First-principles data

calcite-type GaBO3 (space group R-3c), neutral Ga-on-B antisite, 40-atom cell, from the pure elements / r²SCAN / defect formation energy 3.29 eV
Mg2CdZnO4 (space group R-3m), (11-20) surface, 6.1 Å film / GGA-PBEsol / mean distance to the nearest neighbour 2.035 Å / distance between the film's outermost nuclei 4.811 Å / shortest distance between two atoms 1.980 Å
GaAl3O6 (space group R3), neutral Al vacancy (site 2 of 3), 40-atom cell, from the pure elements / SevenNet-0 (machine-learned potential) / defect formation energy 11.37 eV
ZnSc2Se4 (space group No. 227) / GGA-PBEsol / density 4.830 g/cm³ / mean distance to the nearest neighbour 2.510 Å / lattice constant a 10.90 Å / mean distance from Zn to its 4 nearest neighbours 2.443 Å [measured: a = 10.942 Å (powder XRD)]
Mg5ZnO6 (space group No. 12), Mg-site Al (AlMg) (site 3 of 3), 1 in 10 / optB88-vdW (remark: doubtful: it includes the strain energy of another functional's geometry) / substitution energy 1.98 eV
1T-SnSe2 (space group P-3m1), sheet, 2 layers / HSE06@PBE / calculated smallest direct gap 1.559 eV [measured: bulk SnSe2 (CdI2 type (C6), P-3m1): smallest direct gap 1.62 eV (direct transition, optical absorption)]
Ge5Sn (space group P3m1) / GGA-PBE / density of states within about 0.4 eV of the Fermi level 0.088 states/eV per atom
TiCu6Ni (space group Pmm2) / r²SCAN / calculated band gap 0.00 eV
NbTiO4(100) surface (space group No. 119), 5.9 Å film / GGA-PBE / surface energy 0.65 J/m²
WVC2 (space group Pmm2) / AM05 / density of states within about 0.4 eV of the Fermi level 0.638 states/eV per atom
GaP (space group R-3m), As substituting for P, under +0.75% of biaxial strain in the (0001) plane, 1 in 14 / GGA-PBEsol / substitution energy 0.25 eV
Li2PbTa2O7 (space group No. 139) / GGA-PBEsol / lattice constant a 3.960 Å / lattice constant c 18.16 Å / density 8.106 g/cm³ / mean distance to the nearest neighbour 2.038 Å / mean distance from Pb to its 12 nearest neighbours 2.785 Å
Ni6Ge2P(10-10) surface (space group No. 189), 21.2 Å film / r²SCAN / work function 4.84 eV
Ta2AsP (space group Pc) / GGA-PBE / shear modulus (Hill average) 111.0 GPa / Young's modulus (Hill average) 278.7 GPa / energy of mixing from TaAs and TaP in the I41md structure 19.34 meV/atom / Poisson's ratio (Hill average) 0.255 / longitudinal speed of sound in a polycrystal 5.394 km/s / transverse speed of sound in a polycrystal 3.093 km/s
LiFeAs (lithium iron arsenide) (space group No. 129), (100) slab, 7.6 Å film / GGA-PBE / density of states within about 0.2 eV of the Fermi level 0.634 states/eV per atom / spin polarisation near the Fermi level -29.98 % / largest spin moment on one atom 2.107 μB
Hf2CoAuSn2(11-20) surface (space group No. 160), 4.4 Å film / LDA (remark: doubtful: it includes the strain energy of another functional's geometry) / surface energy 1.95 J/m²
GaAl3B2AsP5 (space group No. 8) / GGA-PBE / hole mass (harmonic mean over directions) 0.332 m_e / energy of mixing from GaAl3B2P6 and GaAl3B2As6 in the Cm structure -6.441 meV/atom
LiPdGa2(110) surface (space group No. 225), 6.6 Å film / GGA-PBE / density of states within about 0.2 eV of the Fermi level 0.394 states/eV per atom
Na9SbP2 (space group No. 71) / GGA-PBEsol / mean distance from Sb to its 8 nearest neighbours 3.204 Å
fcc palladium(001) surface, 5.9 Å film / GGA-PBEsol / density of states within about 0.2 eV of the Fermi level 2.377 states/eV per atom
ordered InSb0.25P0.75 (space group No. 215), neutral In monovacancy (VIn), 32-atom cell / r2SCAN+rVV10 (remark: doubtful) / net spin moment of the cell 0.483 μB / largest spin moment on one atom 0.038 μB
pyrite-type palladium diantimonide / GGA-PBE / lattice constant a 6.562 Å / density 8.224 g/cm³ / mean distance to the nearest neighbour 2.717 Å / shortest distance between two atoms 2.717 Å [measured: a = 6.464 Å (pyrite-type cubic, 300 K, powder X-ray diffraction), density 8.625 g/cm³ (pyrite, 298 K)]
Ti3WAl8 (space group No. 38), Ti-site Zr (ZrTi) (site 2 of 3), 1 in 9 / r²SCAN / density of states within about 0.4 eV of the Fermi level 0.464 states/eV per atom
ordered In0.5Ga0.5AlO3 (space group No. 8) / GGA-PBE / mean distance from Ga to its 4 nearest neighbours 1.862 Å / mean distance from In to its 4 nearest neighbours 2.140 Å